First-principles data

Task: estimate the PBEsol result for Mg2CrMoO8 [Amm2] (-2.25% uniaxial strain along [100]).
Answer: distance from oxygen to the furthest atom in its first coordination sphere 1.794 Å and average strain perpendicular to the loading direction 0.408 %

Task: estimate the SevenNet-0 (machine-learned potential) result for ZrSiC2 [P63mc].
Answer: atomic volume 13 A^3/atom

Q: What does rSCAN give for In [Pm-3m]?
A: The atomic volume is 28 A^3/atom.
Measurements on In (I4/mmm) find a volume of 26.14 Å³/atom (diffraction).

Q: What does PBEsol give for HfVSe4 [Pc] (+1.5% biaxial strain in the (001) plane)?
A: The atomic volume is 22 A^3/atom.

Q: What does PBEsol give for In2Ga3As2Sb3 [Cm]?
A: The E_f is -0.1 eV atom⁻¹.

Q: What does PBEsol give for Sr2PbMnO6 [P-3m1] (remark: not the ground state)?
A: The atomic volume is 15 A^3/atom.

Q: What does PBE+D3(BJ) give for ordered GaTe0.25Se0.75 [P3m1] (-1% biaxial strain in the (0001) plane)?
A: The lowest optical phonon frequency at Γ (imaginary shown as negative) is 18.59 cm⁻¹.

Task: estimate the revPBE result for ZrTa2C3 [C2/m] (+2.25% biaxial strain in the (001) plane, other dimensions held).
Answer: computed energy band gap 0.0 eV

Q: What does r2SCAN give for half-Heusler LiAuSb (-1.5% uniaxial strain along [110])?
A: The atomic volume is 22 A^3/atom.

Task: estimate the rev-vdW-DF2 result for graphite (C) [P63/mmc] (+1% biaxial strain in the (0001) plane).
Answer: a-axis lattice constant 2.493 Å, unit-cell edge length c 6.637 Å, ρ 2.233 g/cm3, nearest-neighbor distance averaged over all atoms 1.439 Å, min. C–1NN distance 1.439 Å and distance from carbon to the furthest atom in its first coordination sphere 1.439 Å
Experiment gives unstrained C (hexagonal (graphite), P63/mmc) a density of 2.25 g/cm³. Experiment gives unstrained C (hexagonal, P63/mmc) a = 2.46, c = 6.7 Å.

Task: estimate the GFN1-xTB (tight binding) result for anatase titania (+1% biaxial strain in the (001) plane) (remark: without LO-TO splitting).
Answer: top zone-centre optical mode 515 cm⁻¹
When unstrained TiO2 (anatase, I41/amd) is measured, the highest zone-centre phonon is 639 cm⁻¹ (powder, Raman).

Task: estimate the PBE result for LiBeP [P4/nmm] (+0.5% biaxial strain in the (001) plane).
Answer: atomic volume 13 A^3/atom
When unstrained LiBeP (P4/nmm) is measured, the volume is 13.15 Å³/atom (diffraction).

Q: What does PBE give for TiPtSi2 [Pmn21] (-3% biaxial strain in the (100) plane, other dimensions held)?
A: The average DOS within approximately ±0.2 eV of the Fermi level is 0.434 states/eV per atom, the E_strain is 30.75 meV per atom and the avg. in-plane stress (+ = tension) is -11.98 GPa.

Task: estimate the WC result for a sheet of B2PN (-1.5% biaxial strain in its plane) (remark: without LO-TO splitting).
Answer: top zone-centre optical mode 1315 cm⁻¹

Q: What does SevenNet-l3i5 (machine-learned potential) give for SnSiO4 [C2/m]?
A: The G_Hill is 102.4 GPa, the Hill Young's modulus EH is 259.1 GPa, the highest phonon frequency at q = 0 for the cell used in the calculation is 848.5 cm⁻¹ and the energy difference ΔE with respect to the Pmn21 ordered configuration is -3.477 meV per atom.

Q: What does PBE+D3+SOC give for Mg2PI [P3m1]?
A: The CBM effective mass is 0.34 m_e.

Task: estimate the PBEsol result for double perovskite Ba2ScNbO6.
Answer: static relative permittivity 51
In the lab, Ba2ScNbO6 (phase not stated) shows a static permittivity of 35.7 (ceramic, microwave).

Task: estimate the GW (G0W0@LDA) result for wurtzite zinc(II) oxide (+0.5% uniaxial strain along [0001]).
Answer: computed energy band gap 2.2 eV
When unstrained ZnO (P63mc) is measured, the band gap is 3.37 eV (powder, 10 K, photoluminescence).

Q: What does PBEsol give for cubic strontium fluoride [Fm-3m] (-1.6% biaxial strain in the (110) plane)?
A: The computed min. direct gap is 6.984 eV.

Q: What does HSE06@PBE give for GaAlO3 [Cm]?
A: The computed energy band gap is 4.8 eV.
Experimentally, GaAlO3 (alloy, R-3c) has a band gap of 6.45 eV (film, XPS energy-loss onset).

Task: estimate the HSE06 result for lithium hexafluorostannate (Li2SnF6) [P-31m] (+0.5% uniaxial strain along [11-20]).
Answer: computed energy band gap 7.3 eV

Q: What does r2SCAN give for LaPrV2O6 [P4/mmm] (remark: doubtful: it includes the strain energy of another functional's geometry)?
A: The E_f is -3.2 eV atom⁻¹.

Task: estimate the GW (G0W0@PBEsol) result for GeSiO4 [Cmmm] (+3% uniaxial strain along [100]).
Answer: computed min. direct gap 5.525 eV

Q: What does PBE give for Ni2InBi [Pmn21] (+3.6% uniaxial strain along [010])?
A: The atomic volume is 18 A^3/atom.